Calculated properties

compound  space group  case  functional  remark  result  observed
Sr<sub>3</sub>Hg<sub>2</sub>In<sub>9</sub>  Immm  -  derived from Eliashberg theory (on r2SCAN's linear response, with PBEsol's spin-orbit correction)  -  superconducting thermodynamic critical field B<sub>c</sub> at T = 0 K 5 mT  -
Ca<sub>3</sub>Cu<sub>6</sub>Zn<sub>2</sub>  Im-3m  -  r2SCAN  -  elastic shear modulus 28 GPa; Young's modulus 75 GPa  -
Y3NiGa10  Pmmm  (103) surface, no spin  r2SCAN  -  surface energy σ 1.12 J m⁻²  -
GdMgSn  I4/mmm  (001)-oriented surface  r2SCAN  -  E<sub>vac</sub> − E<sub>F</sub> 3.09 eV  -
KAuSe  Cmcm  -  r2SCAN+rVV10  -  atomic volume 28.5 Å^3/atom  volume = 29.27 Å³/atom (diffraction)
ZrFe<sub>3</sub>Si<sub>2</sub>  P6/mmm  -  r2SCAN  -  incompressibility 157 GPa  -
TbPO<sub>4</sub>  P2<sub>1</sub>/c  (031)-oriented surface  r2SCAN  -  surface energy σ 0.84 J m⁻²  -
NbS  P-6m2  wavelength: 633, thickness: 10  PBEsol  -  color coordinate a* -5; CIELAB yellow-blue coordinate b* -9; chroma C* 10; solar absorptance α<sub>s</sub> (flat surface) 43 %; light transmittance τ<sub>v</sub> of a layer of thickness 10 nm under daylight illumination 32 %; width of the energy window where the principal components of Re ε differ in sign 0.00 eV  -
Sr2Zn2As3  C2/m  (40-3) surface  r2SCAN  -  surface energy σ 0.69 J m⁻²  -
ScTi<sub>3</sub>N<sub>4</sub>  R-3m  -  r2SCAN  -  ΔH<sub>f</sub> -2.00 eV/atom  -
BaCr<sub>2</sub>O<sub>6</sub>  Cmcm  -  r2SCANh  -  ΔH<sub>f</sub> -2.29 eV/atom  -
NiP  Pbca  -  r2SCAN+rVV10  -  atomic volume 12.4 Å^3/atom  volume = 12.72 Å³/atom (diffraction)
Si<sub>2</sub>Se  Cmcm  -  HSE06 with spin-orbit coupling  -  E<sub>inv</sub> (HSE06, negative for inverted bands) 1.15 eV; HSE06+SOC band gap 0.50 eV; HSE06 topological band gap 0.00 eV  -
Sc3InO2  Pmmn  (101) surface  r2SCAN  -  surface energy σ 0.98 J m⁻²  -
ordered Cd<sub>0.8</sub>Zn<sub>0.2</sub>O  R3m  -  Boltzmann equation in r2SCAN  -  wave-like tunneling fraction of the lattice thermal conductivity at 300 K from the Boltzmann transport equation with r2SCAN 3.53 %; κ<sub>L</sub>,max/κ<sub>L</sub>,min at 300 K (r2SCAN, BTE) 1.73; smallest principal value of the lattice thermal conductivity tensor at 300 K from the Boltzmann transport equation with r²SCAN 4.41 W m⁻¹ K⁻¹; mean relative phonon linewidth at 300 K (r2SCAN) 2.3 %; orientation-averaged phonon thermal conductivity at 300 K from r²SCAN Boltzmann transport calculations 6.55 W m⁻¹ K⁻¹  -
Mn<sub>3</sub>Ga<sub>2</sub>O<sub>8</sub>  C2/m  -  r2SCAN+U with the gap of HSE06, with independent particles  -  film extinction coefficient at 248 nm 0.77; 248 nm refractive index (RI) of the film 2.48  -
Zn<sub>4</sub>OS<sub>3</sub>  P-43m  -  HSE06  -  lattice contribution to the thermal conductivity at 300 K, maximum over all directions (Boltzmann transport, HSE06) 21.12 W m⁻¹ K⁻¹  -
CuAl<sub>2</sub>AsSe<sub>2</sub>  I-4m2  -  r2SCAN  -  elastic shear modulus 35 GPa; Young's modulus 90 GPa  -
Au<sub>2</sub>HgIn<sub>2</sub>Sn  P-4m2  -  r2SCAN  -  magnetic moment 0.00 Bohr magnetons per atom  -
Rb<sub>2</sub>BaO<sub>2</sub>  P-3m1  -  r2SCAN+rVV10  -  ΔH<sub>f</sub> -1.76 eV/atom  -
Ti<sub>3</sub>Ta<sub>2</sub>C<sub>4</sub>  P-3m1  (01-13)-oriented surface  r2SCAN  -  E<sub>vac</sub> − E<sub>F</sub> 4.39 eV  -
Ga<sub>2</sub>SiTe  I-42d  temperature: 300, bands: hse06, carriers: electrons, doping: 19  r2SCAN's bands fitted to HSE06's (with spin-orbit coupling)  -  HSE06+SOC band gap of the bands used 1.24 eV  -
KScO<sub>2</sub>  R-3m  -  r2SCAN  -  κ<sub>L</sub> along a at 300 K (BTE, r2SCAN) 11.31 W m⁻¹ K⁻¹; lattice contribution to the thermal conductivity along b at 300 K (Boltzmann transport, r2SCAN meta-GGA) 11.31 W m⁻¹ K⁻¹; lattice thermal conductivity κ<sub>L</sub> in the c direction at 300 K from the phonon BTE with the r2SCAN functional 7.17 W m⁻¹ K⁻¹; thermal-conductivity-weighted median phonon mean free path at 300 K from r2SCAN BTE calculations 15.8 nm; average LTC at 300 K excluding isotope scattering, from r2SCAN Boltzmann transport calculations 10.00 W m⁻¹ K⁻¹; r2SCAN BTE 4ph share of heat-carrying phonon scattering at T = 300 K 7.2 %  -
pilsenite (Bi<sub>4</sub>Te<sub>3</sub>)  R-3m  -  r2SCAN+rVV10  -  magnetic moment 0.00 Bohr magnetons per atom  -
BaZnSbF  P4/nmm  -  r2SCAN+rVV10  -  magnetic moment 0.00 Bohr magnetons per atom  -
Pd<sub>6</sub>Ag<sub>2</sub>S  Fm-3m  -  anisotropic Eliashberg theory in r2SCAN  -  anisotropic Migdal–Eliashberg critical temperature T<sub>c</sub> (r²SCAN, SOC-corrected where applicable) 0.0 K  -
Cs<sub>2</sub>CrO<sub>4</sub>  Pnma  -  HSE06  -  computed band gap 4.66 eV  -
Y4Ge3  I-43d  (211) surface  r2SCAN  -  surface energy σ 1.31 J m⁻²  -
ordered MgTe<sub>0.75</sub>S<sub>0.25</sub>  Pmm2  temperature: 300, mass of: S, mass: 79.0  Boltzmann equation in r2SCAN+rVV10, with S's mass set to 79  -  relative coherence contribution to the lattice thermal conductivity at 300 K (BTE, r2SCAN, one element's mass changed) 0.68 %; r2SCAN BTE 4ph share of heat-carrying phonon scattering at T = 300 K with mass substitution on one element 14.3 %; Λ<sub>50</sub> at 300 K (phonon BTE, r2SCAN, mass of one element changed) 100.4 nm; κ<sub>ph</sub>,a (300 K, r2SCAN BTE, modified mass for one atomic species) 10.38 W m⁻¹ K⁻¹; b-axis lattice thermal conductivity at 300 K (BTE, r2SCAN) with the atomic mass of one element changed 8.66 W m⁻¹ K⁻¹; lattice thermal conductivity along the c axis at 300 K (BTE, r2SCAN, one element's mass modified) 7.89 W m⁻¹ K⁻¹  -
argyrodite Cu<sub>8</sub>SiS<sub>6</sub>  -  (001)-oriented surface  r2SCAN  -  surface energy σ 0.31 J m⁻²  -
TlMn<sub>2</sub>Cl<sub>6</sub>  P-31m  (10-10)-oriented surface  r2SCAN+U+rVV10  perhaps lowered by a distortion  surface energy σ 0.35 J m⁻²  -
Zn<sub>2</sub>Al<sub>2</sub>S<sub>5</sub>  P2<sub>1</sub>  temperature: 300, bands: hse06, carriers: electrons, doping: 19  strained cells' levels (r2SCAN, without spin-orbit coupling)  -  conduction-band deformation potential 4.2 eV  -